Calculated properties

linear response in PBEsol run on Ba2CuSi (P6_3/mmc) finished: electron-phonon coupling strength = 0.60
hybrid DFT (HSE06) run on ordered Cd0.5Zn0.5Te (I-42d) finished: computed min. direct gap = 1.88 eV
DFT (r2SCAN) run on TiMo5P2 (I222) finished: heat of formation = -0.49 eV per atom
DFT (r2SCAN) run on YBe5 (P6/mmm) finished: heat of formation = -0.12 eV per atom
r2SCAN+rVV10 run on 4H-tin(IV) selenide finished: effective mass of electrons = 0.31 m₀ [experiment: SnSe2 (trigonal, P-3m1): electron mass = 0.4 m_e]
a learned potential, which relaxed it where DFT didn't run on NaBaPd (P2_13) finished: volume V from ML-potential-only geometry optimization = 32.59 A^3/atom, ML-potential formation energy at its own relaxed geometry = -0.207 eV per atom, distance to the convex hull for the structure optimised solely with a machine-learnt potential = 178 meV/atom
an independent-particle absorption spectrum with spin-orbit coupling (PBE, with HSE06's shift) run on SnClF (Pnma), gap: HSE06, wavelength: 532, thickness: 500 finished: constringence including spin-orbit effects = 20.0
r2SCAN, of the electrons alone run on CuBe2GaS4 (I-42m) finished: refractive index = 2.448, birefringence Δn = 0.021
DFT (r2SCAN) run on Li2TlDyO4 (I-4m2) (remark: 4f moments left out) finished: magnetization M = 0.00 μB per atom
DFT (r2SCAN) run on TlBa3N3 (P6_3/m) finished: magnetization M = 0.00 μB per atom
anisotropic Eliashberg theory in PBEsol run on TcSn2 (I4/m) finished: anisotropic Eliashberg T_c = 0.1 K
r2SCAN, of the electrons alone, at long wavelengths run on Na3AuSe2 (R-3c) finished: birefringence Δn = 0.494, refractive index = 2.115
strained cells' stresses (r2SCAN) run on La3InAl2H18 (P-3), temperature: 300, bands: hse06, carriers: holes, doping: 19 finished: longitudinal elastic constant c_l (input to AMSET) = 116 GPa
a learned potential, harmonic, on a structure that the potential relaxed and DFT didn't run on ScGaH (Cmcm) finished: frequency of the softest zone-centre optic mode with a machine-learning interatomic potential (negative when imaginary) = 96 cm-1, maximum phonon frequency at Γ from a machine-learned interatomic potential (no NAC) = 1221 cm-1, MLIP-predicted frequency of the softest cell-doubling mode (negative for an unstable mode) = -31 cm-1, imaginary soft-mode frequency from an ML potential (most negative value, 0 if none) = -33 cm-1, highest phonon frequency from a machine-learned interatomic potential = 1238 cm-1
DFT (r2SCAN) run on GaPO4 (Imma) finished: mass per unit volume = 3.90 g/cm^3, energy relative to competing phases = 45 meV/atom, cohesive energy (E_coh) = 5.20 eV per atom [experiment: GaPO4 (P3121): density = 3570 kg/m³]
DFT (r2SCAN) run on CoZrTa3Se4 (Pbam) finished: magnetization M = 0.00 μB per atom
hybrid DFT (HSE06) run on InGeTe3 (R-3) finished: computed electronic band gap = 1.15 eV
DFT (r2SCAN) run on CaLa5Al2 (Amm2) finished: magnetization M = 0.00 μB per atom
r2SCAN+rVV10 run on CdIn2Te4 (I-42m) (remark: without LO-TO splitting) finished: highest-frequency Γ mode without LO–TO splitting = 180 cm-1 [experiment: highest zone-centre phonon = 169 cm⁻¹ (infrared reflectivity)]
DFT (r2SCAN) run on rhombohedral dichromium triselenide finished: computed electronic band gap = 0.00 eV
hybrid DFT (HSE06) run on thallium(I) metavanadate (Cm) finished: computed min. direct gap = 2.80 eV
r2SCAN+rVV10 run on TaNbS6 (P-1) finished: effective mass of electrons = 0.58 m₀
DFT (r2SCAN) run on LiBaCoH6 (Cm) finished: mass per unit volume = 3.26 g/cm^3, energy relative to competing phases = 19 meV/atom
DFT (r2SCAN) run on Si2BAs (I-42d) finished: magnetization M = 0.00 μB per atom
r2SCAN+rVV10 run on Na2GeSeCl2 (Pmn2_1) finished: minimum energy separation to the next conduction band for states near the CBM = 0.04 eV, minimum splitting between the top two valence bands near the VBM = 0.00 eV, splitting between the spin-up and spin-down conduction band minima = 0.00 eV, splitting between the spin-up and spin-down valence band maxima = 0.00 eV, larger of the average electron and hole effective masses = 0.26 m₀
DFT (r2SCAN) run on Ni2CuBe2Si (P-3m1) finished: heat of formation = -0.36 eV per atom
DFT-PBEsol run on AlB2-type ThAl2 finished: intrinsic resistivity at 300 K = 16.5 micro-ohm cm
r2SCAN+rVV10 run on YP12I3 (P2_1/m) finished: V/N = 24.3 A^3/atom
PBEsol with the coupling to phonons run on LuNb3H8 (Pm-3m) finished: Sommerfeld coefficient = 14.84 mJ/(mol K²)
hybrid DFT (HSE06) run on Na3SCl (R3c) finished: computed electronic band gap = 3.55 eV
r2SCAN+rVV10 run on Y2ThSe4 (Cmmm) finished: mass per unit volume = 6.37 g/cm^3, energy relative to competing phases = 83 meV/atom, cohesive energy (E_coh) = 5.71 eV per atom, electronic DOS g(E_F) = 0.42 per eV per atom
PBE0 run on CsWO2(AsO4) (Fddd) finished: V/N = 16.9 A^3/atom